Computed values

Al₂GaSr₂Ge (Pmm2, No. 25), +1.5% biaxial strain in the (100) plane by DFT-PBEsol → atomic volume 26.2 Å³/atom
In3Al5As8 (Cm), on the lattice of In3Al5P8 by DFT-PBEsol → average nearest-neighbor distance ⟨dNN⟩ 2.398 Å, mean distance between the arsenic site and the 4 closest atoms 2.436 Å
SnSb2Te4, sheet, +0.8% biaxial strain in its plane by DFT-HSE06 → calculated minimum direct energy gap 1.031 eV
Ba4Zn2AsPBi2 (Cm), +3% biaxial strain in the (001) plane, other dimensions held by PBE+D3(BJ) → calculated minimum direct energy gap 0.386 eV
SnSi₇ (P4̄3m, No. 215) by AM05 → lowest zone-center optical phonon frequency (negative if imaginary) 89.16 1/cm
Mg₂SSe (P4̄m2, No. 115) by DFT (LDA) → average ε∞ 4.469, orientationally averaged refractive index in the long-wavelength limit 2.114, optical anisotropy Δn (ne − no) 0.000
B5Al3N8 (P3m1) by r²SCAN+rVV10 → calculated VBM–CBM gap 4.49 eV
Mn4Fe2B (Fd-3m) by DFT-PBE → a-axis lattice constant 10.64 Å
hexagonal La2O3 (P-3m1), -1.5% biaxial strain in the (0001) plane by PET-OMAD-S (machine-learned potential) (remark: doubtful: it relaxed to a cell whose proportions differ from the given one's by over 8%) → atomic volume 15.7 Å³/atom [experiment: unstrained La2O3 (Ia-3): volume 18.62 Å³/atom (diffraction)]
Mo₂SSe₃ (P3m1, No. 156), +2% biaxial strain in the (0001) plane by r²SCAN+D3(BJ) → CBM effective mass 0.63 m_0
rhombohedral InSe by PBE+D3(BJ) → C33 34.09 GPa, C44 10.36 GPa, VRH Poisson's ratio 0.267 [experiment: C33 36 GPa]
ZnNa₂Ge (Cmcm, No. 63), +3.6% shear strain between [010] and [100] by revPBE (remark: doubtful) → near-Fermi-level density of states (DOS, window half-width ≈ 0.2 eV) 0.083 states/eV per atom